Calculated properties

At the r2SCAN+rVV10 level, La3Si2 (space group No. 127) shows an enthalpy of formation of -0.71 eV atom⁻¹.

At the rev-vdW-DF2 level, CsO3V (space group No. 57) shows a cell parameter a of 5.429 Å, a b lattice parameter of 12.173 Å and a unit cell dimension c of 5.802 Å. Experimentally, it has a = 5.393, b = 12.249, c = 5.786 Å (diffraction, on the paper's own axes).

According to r2SCAN+D3, Ba3O15Sr2Ti5 (space group No. 12) has a high-frequency dielectric constant of 5.87.

According to SCAN, C2K2MgO6 (space group No. 166) has a cell volume per atom of 11.8 Å^3/atom.

At the HSE06 with spin-orbit coupling level, Hg3Te4Tl2 (space group No. 15) (based on the r²SCAN-rVV10 crystal structure) shows a theoretical lowest direct bandgap of 1.12 eV. In the lab, Hg3Te4Tl2 (C2/c) shows an optical gap of 0.9 eV (at an unstated temperature).

At the AM05 level, Ag3Ba4Ge20 (space group No. 223) shows a cell parameter a of 10.816 Å. In experiments on Ag3Ba4Ge20 (Pm-3n), a = 10.84 Å (diffraction).

At the AM05 level, B2 AlNi (space group No. 221) shows a cell volume per atom of 11.7 Å^3/atom. Experimentally, AlNi (Pm-3m) has a volume of 11.96 Å³/atom (diffraction).

According to rev-vdW-DF2, AlB2-type MgB2 (space group P6/mmm) has an orientation-averaged shear modulus G of 120 GPa, an isotropic modulus of elasticity E of 284 GPa, an effective isotropic Poisson ratio of 0.183, an elastic constant C11 of 426 GPa, an elastic constant C12 of 58.1 GPa and an elastic constant C13 of 36.8 GPa. When it is measured, the shear modulus is 115.3 GPa (ceramic, resonant ultrasound spectroscopy), the Young's modulus is 272.5 GPa (ceramic, resonant ultrasound spectroscopy) and the Poisson's ratio is 0.183 (ceramic, resonant ultrasound spectroscopy).

At the vdW-DF-cx level, cubic CNb shows a cell parameter a of 4.461 Å. As measured, CNb (Fm-3m) has a = 4.461 Å (γ, fcc (rock-salt)).

At the HSE06 level, zircon-type O4PTm shows an enthalpy of formation of -3.21 eV atom⁻¹. In the lab, it shows a formation enthalpy of -1965 kJ/mol (powder, 298.15 K, oxide-melt solution calorimetry).

According to LC-ωPBE, InNaO2 (space group No. 166) (r²SCAN-relaxed geometry) has a theoretical lowest direct bandgap of 9.02 eV. Experiment gives it a band gap of 3.9 eV (rhombohedral delafossite, powder, diffuse reflectance spectroscopy).

At the r2SCAN+D3 level, PrPt2 (space group No. 227) shows a cell parameter a of 7.751 Å. When it is measured, a = 7.711 Å (MgCu2 type).

According to MS2, Pb3Y5 (space group No. 193) has a cell parameter a of 8.997 Å and a unit cell dimension c of 6.603 Å.

According to r2SCAN+D3, Ir2S3 (space group Pbcn) has a cell volume per atom of 15.6 Å^3/atom.

At the LAK level, Br5RbSn2 (space group No. 140) (based on the r²SCAN-rVV10 crystal structure) shows a theoretical lowest direct bandgap of 3.02 eV. Experiment gives it an optical gap of 3.2 eV (powder, optical spectroscopy).

According to PBE+D3, Ba3Ho2P4S16 (space group No. 60) has an enthalpy of formation of -1.25 eV atom⁻¹.